HSE06 predicts that a neutral missing Se atom (site 4 of 4) in a sheet of Hf3TaSe8 (36-atom simulation cell) has a density of states within about 0.4 eV of the Fermi level of 0.190 states/eV per atom.
WC predicts that Ba3Ru2ZnO9 (#164) (remark: doubtful: the average over energy may be far from the value at the Fermi level itself, and can even change the other way) has a density of states within about 0.4 eV of the Fermi level of 0.620 states/eV per atom.
PET-OMAD-S+D3(BJ) (machine-learned potential) gives InGa2Al3SbP5 (#146) a shear modulus (Hill average) of 36.61 GPa, a Young's modulus (Hill average) of 94.69 GPa, an elastic constant C11 of 127.9 GPa, an elastic constant C12 of 55.65 GPa, an elastic constant C13 of 41.52 GPa and an elastic constant C33 of 153.5 GPa.
HSE06 predicts that KCNSe (#14) has a calculated smallest direct gap of 4.678 eV.
r²SCAN gives RbAuBr4(001) surface (#14) (17.5-Å-thick slab) an ionization energy of 6.97 eV.
r²SCAN gives Ru5Ni3(11-20) surface (#156) (5.3-Å-thick slab) (remark: doubtful) a work function of 4.43 eV.
r²SCAN gives Hf on the Pd site in CsCl-type PdAl (3.7% Hf doping) a density of states within about 0.4 eV of the Fermi level of 0.327 states/eV per atom.
HSE06 predicts that Tl on the In site (next to 8 In, 2 La and 2 Y) in LaYIn6 (#123) (1 out of 24) has a density of states within about 0.4 eV of the Fermi level of 0.390 states/eV per atom.
r²SCAN predicts that Au2AgCuIn(11-20) surface (#160) (8.9-Å-thick slab) (remark: doubtful) has a density of states within about 0.2 eV of the Fermi level of 0.331 states/eV per atom.
AM05 predicts that Cu3NiTe4 (#215) has a volume of 22.8 Å³/atom.
MS2 gives a neutral Ag antisite on the Pd site in Pd2AgSe4 (#227) (56-atom simulation cell) a density of states within about 0.4 eV of the Fermi level of 0.481 states/eV per atom.
LDA predicts that a neutral Ga-on-Ru antisite in RuPdGa2 (Fm-3m) (32-atom cell, from the pure elements) (remark: doubtful: it includes the strain energy of another functional's geometry) has a formation energy of 1.23 eV.
HSE06 gives wurtzite CdTe a calculated widest gap near the Fermi level of 1.608 eV and a calculated gap between filled and empty levels of 1.608 eV. As measured, CdTe (wurtzite, P63mc) has a band gap of 1.53 eV (nanostructure, micro-photoluminescence).
PET-OMat-S (machine-learned potential) predicts that Pd2AuSn4 (C2/m) has a lowest optical phonon at the zone centre (negative if imaginary) of 40.08 cm⁻¹.
HSE12 gives Zr2NiAsP (#194) a calculated band gap of 0.00 eV.
TASK gives a sheet of Mo2S2SeTe (Pm) (3 layers) (remark: doubtful) an electron affinity of 3.51 eV.
LDA gives MnAu8Cu2 (#12) (remark: doubtful: it includes the strain energy of another functional's geometry) a formation energy of 0.02 eV/atom.
r²SCAN gives Mg2Ag3Cd3 (#187) (remark: doubtful) a density of states within about 0.4 eV of the Fermi level of 0.274 states/eV per atom.
LDA gives ZrPd2Cu(001) surface (#59) (9.7-Å-thick slab) a work function of 4.11 eV.
r²SCAN gives a neutral S vacancy (next to 2 Co and 2 Cu) in Co3Cu3S8 (R-3m) (28-atom cell, from the pure elements) a formation energy of 1.36 eV.
PBEsol gives ScInSi2O7 (#74) a hole mass (harmonic mean over directions) of 1.101 m_e, a shear modulus (Hill average) of 127.4 GPa, a Young's modulus (Hill average) of 327.0 GPa, a highest zone-centre vibration of the computed cell of 849.4 cm⁻¹, a Poisson's ratio (Hill average) of 0.283 and a longitudinal speed of sound in a polycrystal of 8.934 km/s.
MVS gives ScAl3As4S16 (#82) a mean electron effective mass of 0.83 m_e.
r2SCAN+D3(BJ) gives B on the C site (next to 3 Ta and 3 Zr) in Zr2Ta2WC5 (#12) (1 out of 15) a substitution energy of 0.62 eV.
r2SCAN+SOC gives Si substituting for Ti in Ti2Ag (I4/mmm) (1 in 18) a density of states within about 0.4 eV of the Fermi level of 0.739 states/eV per atom.
MACE-MPA-0 (machine-learned potential) predicts that MnFeAl2 (#119) (remark: without LO-TO splitting) has a highest zone-center phonon frequency of 304 cm-1.
r²SCAN predicts that Al on the Sn site (site 3 of 7) in Sn7Ge3Si4 (#8) (1 out of 21) has a density of states within about 0.4 eV of the Fermi level of 0.114 states/eV per atom.
HSE06 predicts that Br substituting for S in Cd2Hg2SSe3 (Pm) (1 in 4) has a calculated widest gap near the Fermi level of 0.474 eV and a calculated gap between filled and empty levels of 0.000 eV.
LDA+U gives TiP2O6F2 (P-3) a calculated smallest direct gap of 3.215 eV.
vdW-DF-cx predicts that a (110)-oriented film of Zr4FeAg (thickness ≈ 9 Å) has a work function of 2.66 eV.
vdW-DF3-opt2 gives Ti3ZnO (#63) a density of states within about 0.4 eV of the Fermi level of 0.750 states/eV per atom.
rev-vdW-DF2 predicts that Zr4O4TeS3 (#8) has an energy of mixing from ZrOTe and ZrOS in the P63mc structure of 25.14 meV/atom.
r²SCAN gives Mg3ZrCu4(10-10) surface (#166) (5.1-Å-thick slab) (remark: doubtful: the cells may differ in a second way, such as a distortion that only some of them made, so their differences needn't come from the stated change) a distance between the film's outermost nuclei of 4.841 Å.